DFT results

compound  space group  case  functional  result  measured
diniobium carbide  P-3m1, no. 164  -  LDA  D(E) averaged from about 0.2 eV below to about 0.2 eV above EF 0.509 states/eV per atom; ⟨vF⟩ 3.087 10⁵ m/s  -
ruthenium dioxide  P42/mnm, no. 136  biaxially strained by +3% in the (001) plane  PBEsol  D(E) averaged from about 0.2 eV below to about 0.2 eV above EF 0.756 states/eV per atom; Drude plasma energy ħω_p averaged over directions 3.621 eV; in-plane Drude plasma frequency 3.645 eV; unscreened plasma frequency along c 3.572 eV; orientation-averaged ρλ product 10.71 10⁻¹⁶ Ω m²; basal-plane ρλ 10.98 10⁻¹⁶ Ω m²  unstrained RuO2 (P42/mnm): plasma energy = 5.22 eV (Drude term of Drude-Lorentz fit, bulk), plasma energy = 3.16 eV (in the basal plane, reflectivity)
Ti  Fm-3m  -  PBEsol  D(E) averaged from about 0.2 eV below to about 0.2 eV above EF 1.645 states/eV per atom; ⟨vF⟩ 3.566 10⁵ m/s; Drude plasma energy ħω_p averaged over directions 6.030 eV; orientation-averaged ρλ product 5.264 10⁻¹⁶ Ω m²  Ti (P63/mmc): plasma energy = 2.52 eV (Drude fit by eye to infrared optical constants)
AlNbRu2  P4/mmm  -  WC  D(E) averaged from about 0.2 eV below to about 0.2 eV above EF 0.300 states/eV per atom; ⟨vF⟩ 4.525 10⁵ m/s  -
indium monotelluride-II  -  (111) in-plane biaxial strain of -3%, no out-of-plane cell relaxation  PBEsol  D(E) averaged from about 0.2 eV below to about 0.2 eV above EF 0.414 states/eV per atom; ⟨vF⟩ 11.04 10⁵ m/s; Drude plasma energy ħω_p averaged over directions 7.251 eV; in-plane Drude plasma frequency 7.185 eV; unscreened plasma frequency along c 7.381 eV; orientation-averaged ρλ product 11.16 10⁻¹⁶ Ω m²  -
SrAg2Ge2  I4/mmm, no. 139  same cell size and shape as SrAg2Si2  PBEsol  D(E) averaged from about 0.2 eV below to about 0.2 eV above EF 0.288 states/eV per atom  -
TiCu2Al  P2/m, no. 10  same cell size and shape as NiCu2Al  PBE  D(E) averaged from about 0.2 eV below to about 0.2 eV above EF 0.741 states/eV per atom  -
WB2  R-3m  -  PBEsol  D(E) averaged from about 0.2 eV below to about 0.2 eV above EF 0.299 states/eV per atom; Drude plasma energy ħω_p averaged over directions 6.740 eV; in-plane Drude plasma frequency 6.066 eV; unscreened plasma frequency along c 7.917 eV; orientation-averaged ρλ product 8.161 10⁻¹⁶ Ω m²; basal-plane ρλ 9.442 10⁻¹⁶ Ω m²  -
molybdenum monoboride  P-6m2, no. 187  same cell size and shape as MoC  r2SCAN  D(E) averaged from about 0.2 eV below to about 0.2 eV above EF 0.778 states/eV per atom; ⟨vF⟩ 4.849 10⁵ m/s; Drude plasma energy ħω_p averaged over directions 7.512 eV; in-plane Drude plasma frequency 6.869 eV; unscreened plasma frequency along c 8.655 eV; orientation-averaged ρλ product 5.011 10⁻¹⁶ Ω m²  -
CrB-type scandium monosilicide  -  -  PBEsol  D(E) averaged from about 0.2 eV below to about 0.2 eV above EF 0.520 states/eV per atom; ⟨vF⟩ 4.304 10⁵ m/s; Drude plasma energy ħω_p averaged over directions 3.927 eV; orientation-averaged ρλ product 14.67 10⁻¹⁶ Ω m²  -
anti-rutile dititanium nitride  -  +2.4% axial strain in the [110] direction  PBEsol  D(E) averaged from about 0.2 eV below to about 0.2 eV above EF 0.485 states/eV per atom; Drude plasma energy ħω_p averaged over directions 3.764 eV; orientation-averaged ρλ product 13.02 10⁻¹⁶ Ω m²; strain energy per atom 7.819 meV per atom; uniaxial normal stress (compression negative) 8.527 GPa  -
molybdenum  -  -  PBE  D(E) averaged from about 0.2 eV below to about 0.2 eV above EF 0.634 states/eV per atom; ⟨vF⟩ 7.815 10⁵ m/s; Drude plasma energy ħω_p averaged over directions 8.537 eV; orientation-averaged ρλ product 6.093 10⁻¹⁶ Ω m²  plasma energy = 7.46 eV (by Drude fit to optical constants); Mo (Im-3m): product of resistivity and mean free path = 6.2 10⁻¹⁶ Ω m² (film, 295 K, by Fuchs' model, Fuchs-Sondheimer fit of resistivity against thickness)
AgAl3  Pm-3m  on the lattice of CuAl3  LDA  D(E) averaged from about 0.2 eV below to about 0.2 eV above EF 0.333 states/eV per atom  -
epsilon-TiH2  I4/mmm  at 3 GPa  PBEsol  D(E) averaged from about 0.2 eV below to about 0.2 eV above EF 0.354 states/eV per atom; Hill-averaged shear modulus GH 29.26 GPa; Hill Young's modulus EH 82.80 GPa; elastic stiffness coefficient c11 256.6 GPa; elastic stiffness coefficient c12 117.9 GPa; elastic stiffness coefficient c13 135.8 GPa  -
PtRhCu2  I-4m2, no. 119  same cell size and shape as PtAgCu2  PBE  D(E) averaged from about 0.2 eV below to about 0.2 eV above EF 1.149 states/eV per atom; ⟨vF⟩ 1.936 10⁵ m/s; spin polarization near the Fermi level -28.70 %; max. atomic spin moment ms 0.568 μB  -
B2 TiRu  Pm-3m, no. 221  biaxially strained by +3% in the (110) plane  PBE  D(E) averaged from about 0.2 eV below to about 0.2 eV above EF 0.261 states/eV per atom; ⟨vF⟩ 6.894 10⁵ m/s; Drude plasma energy ħω_p averaged over directions 4.708 eV; orientation-averaged ρλ product 15.46 10⁻¹⁶ Ω m²; strain energy per atom 27.79 meV per atom; mean in-plane normal stress in the tension-positive convention 9.599 GPa  -
VZrCSi  P4/mmm, no. 123  same cell size and shape as HfZrCSi  r2SCAN  D(E) averaged from about 0.2 eV below to about 0.2 eV above EF 0.620 states/eV per atom; ⟨vF⟩ 2.612 10⁵ m/s; spin polarization near the Fermi level 64.71 %; max. atomic spin moment ms 0.925 μB  -
L10 AuCu  -  -  r2SCAN  D(E) averaged from about 0.2 eV below to about 0.2 eV above EF 0.285 states/eV per atom; ⟨vF⟩ 10.72 10⁵ m/s; Drude plasma energy ħω_p averaged over directions 8.809 eV; in-plane Drude plasma frequency 8.944 eV; unscreened plasma frequency along c 8.534 eV; orientation-averaged ρλ product 7.917 10⁻¹⁶ Ω m²  -
YGa2  P6/mmm, no. 191  -  PBE+rVV10L  D(E) averaged from about 0.2 eV below to about 0.2 eV above EF 0.418 states/eV per atom; ⟨vF⟩ 6.341 10⁵ m/s  -
Ti2AlC MAX phase  -  biaxially strained by -1.5% in the (0001) plane  PBE  D(E) averaged from about 0.2 eV below to about 0.2 eV above EF 0.374 states/eV per atom; strain energy per atom 7.087 meV per atom; mean in-plane normal stress in the tension-positive convention -5.372 GPa  -
AgMo  P4/nmm  -  MS2  D(E) averaged from about 0.2 eV below to about 0.2 eV above EF 0.726 states/eV per atom  -
kotulskite (PdTe)  P63/mmc  -  WC+SOC  D(E) averaged from about 0.2 eV below to about 0.2 eV above EF 0.476 states/eV per atom; ⟨vF⟩ 5.688 10⁵ m/s  -
AlB2-type VB2  P6/mmm  +2.25% shear strain between [0001] and [11-20]  PBEsol  D(E) averaged from about 0.2 eV below to about 0.2 eV above EF 0.391 states/eV per atom; ⟨vF⟩ 5.030 10⁵ m/s; Drude plasma energy ħω_p averaged over directions 6.151 eV; orientation-averaged ρλ product 7.161 10⁻¹⁶ Ω m²; strain energy per atom 2.912 meV per atom; shear stress 5.436 GPa  -
3R-CaSi2  R-3m  +1.2% uniaxial strain along [1-100]  PBEsol  D(E) averaged from about 0.2 eV below to about 0.2 eV above EF 0.251 states/eV per atom; ⟨vF⟩ 4.111 10⁵ m/s; Drude plasma energy ħω_p averaged over directions 2.499 eV; orientation-averaged ρλ product 37.94 10⁻¹⁶ Ω m²; strain energy per atom 1.084 meV per atom; uniaxial normal stress (compression negative) 1.351 GPa  -